HSE12 gives Zr3NbAl2C2 (P3m1) (on the lattice of Zr3NbIn2C2) a density of states within about 0.2 eV of the Fermi level of 0.232 states/eV per atom.

HSE gives MnCoFe6Pt2Ni6 (Cm) a density of states within about 0.4 eV of the Fermi level of 0.347 states/eV per atom, a spin polarisation near the Fermi level of -44.23 % and a largest spin moment on one atom of 3.876 μB.

HSE predicts that tetragonal CuNa5O2Te (#123) has a calculated band gap of 2.7 eV.

HSE predicts that Cs2LiInCl6 (Fm-3m) has a Poisson's ratio (Hill average) of 0.300, a longitudinal speed of sound in a polycrystal of 3.123 km/s, a transverse speed of sound in a polycrystal of 1.671 km/s and an elastic Debye temperature of 182.8 K.

GGA-PBEsol predicts that TaZnCd2In3 (C2/m) has a density of states within about 0.2 eV of the Fermi level of 0.259 states/eV per atom.

DFT-LDA gives orthorhombic PtCuNi (#74) (at 4.5 GPa) a magnetic moment of 0.2 μB/atom.

rVV10 predicts that monoclinic Cr2TiS6 (#12) (-0.75% uniaxial strain along [010]) has a density of states within about 0.2 eV of the Fermi level of 0.470 states/eV per atom, a spin polarisation near the Fermi level of 67.94 %, a largest spin moment on one atom of 2.257 μB, an energy relative to the unstrained cell of 0.376 meV/atom and a uniaxial stress, positive in tension of -0.824 GPa.

MS-PBEl predicts that tetragonal Zn2Pb3S5 (#119) has a volume of 29 Å³/atom.

As measured, Cs2TlCl5 (Pnma) has a volume of 32.49 Å³/atom (diffraction). DFT-LDA gives Cs2TlCl5 (I4mm) a volume of 32 Å³/atom.

r²SCAN predicts that orthorhombic In3Al3Rh2 (#26) has a longest distance from In to its first shell of neighbours of 3.471 Å.

r²SCAN predicts that tetragonal In5GeS4 (#87) has a formation energy of -0.5 eV/atom.

rMS-RPBEl predicts that orthorhombic GaCsSe2 (#71) (at 8 GPa) has a volume of 27 Å³/atom.

Stillinger-Weber (force field) predicts that Hg3Zn4Te7 (R3m) (-4.5% biaxial strain in the (0001) plane) has an energy relative to the unstrained cell of 29.93 meV/atom and a mean in-plane stress, positive in tension of -3.417 GPa.

r²SCAN predicts that Sr2MgTe3 (P-3m1) (P-3m1 order with 17% unlike pairs) has an energy relative to the P-3m1 order with 33% unlike pairs of 5.003 meV/atom.

GGA-PBEsol gives rhombohedral KIrF6 (potassium hexafluoroiridate(V)) (#166) a volume of 15 Å³/atom.

DFT-LDA gives orthorhombic Br3F (#36) (at 6 GPa) an electron effective mass of 0.40 m_e.